DFT results

[MACE-MPA-0 (machine-learned potential)] Cd2GeSe4 in I-42m: single-crystal elastic constant C44 = 17.80 GPa, Poisson's ratio (Hill) = 0.299, aggregate compressional wave velocity V_P = 2.890 km/s, isotropic aggregate V_S = 1.548 km/s, Debye temperature (elastic) = 165.7 K
[RPA@r2SCAN] Ir2Te in P63/mmc: enthalpy of formation = 0.35 eV/atom
[LDA (VWN)] Mg4CuPdGe2 in P-6m2, +2% uniaxial strain along [1-100]: electronic density of states near the Fermi level (within about 0.2 eV) = 0.358 states/eV per atom
[r2SCAN] KNaNpCl6 in Cm: maximum atom-resolved spin moment = 3.073 μ_B
[PBEsol] Fe7Co5PdNi in P4mm: a-axis lattice constant = 2.723 Å, lattice constant c = 21.32 Å, D_calc = 8.938 g/cm³, average nearest-neighbour interatomic distance = 2.432 Å
[AM05] Ge2W in I4/mmm (remark: doubtful: it includes the strain energy of another functional's geometry): enthalpy of formation = -0.04 eV/atom
[PBEsol+DMFT] infinite-layer SrCuO2, -0.75% uniaxial strain along [001]: maximum dynamically screened moment of a d shell in the paramagnetic state = 0.166 μ_B, largest unscreened (instantaneous) d-shell local moment = 0.751 μ_B, effective mass enhancement = 1.611
[r2SCAN] G-phase MnAl12, -1.5% biaxial strain in the (001) plane: electronic density of states near the Fermi level (within about 0.4 eV) = 0.263 states/eV per atom, ΔE vs. the undeformed cell = 5.161 meV/atom, average in-plane stress (tensile positive) = -3.646 GPa
[r2SCAN] Zr4CuAl in P4/mmm: enthalpy of formation = -0.21 eV/atom
[HSE06] K2PdCu2Cl8 in C2/m: total magnetic moment per atom = 0.15 μB/atom
[PET-OMat-S (machine-learned potential)] CuAl6Sb2 in P-62m: minimum optical phonon frequency ω_min at the Γ point (imaginary modes negative) = -25.59 cm-1
[PET-MAD-S 1.6 (machine-learned potential)] Zr6CuTe2 in P-62m: bulk modulus = 113 GPa
[mBEEF] Pb4GeS5 in I4: electron effective mass = 0.27 mₑ
[r2SCAN+D3(BJ)] Nb2TiN3 in Immm: calculated band-gap energy = 0.00 eV
[PET-OMat-S (machine-learned potential)] CrZn12 in Im-3 (remark: not the ground state): enthalpy of formation = 0.07 eV/atom
[r2SCAN+rVV10] Hf2SnS6 in P-3m1: calculated minimum direct band gap = 2.057 eV
[PBEsol] CeCu2Si2 in I4/mmm: average volume per atom = 15.8 Å³/atom [experimental value: volume 16.59 Å³/atom (198 K, diffraction)]
[PET-MAD-S 1.6 (machine-learned potential)] cubic nickel diphosphide in Pa-3: bulk modulus = 152 GPa
[PBEsol] NiMn2NbO6 in P1: bulk modulus = 154 GPa
[MEAM (force field)] Fe4Co5 in I4/mmm: average volume per atom = 11.5 Å³/atom
[PET-MAD-S 1.6 (machine-learned potential)] ZnPb2Sn3Te5Se in Cm: average volume per atom = 33.2 Å³/atom
[HSEsol] TiSOCl6 in P-1, at 3 GPa: calculated minimum direct band gap = 3.493 eV
[HSE06] MnVSe3 in P21/m (remark: doubtful: it includes the strain energy of another functional's geometry): enthalpy of formation = -0.85 eV/atom
[LDA] Hf4AlC3 in P63/mmc (remark: doubtful: it includes the strain energy of another functional's geometry): enthalpy of formation = -0.89 eV/atom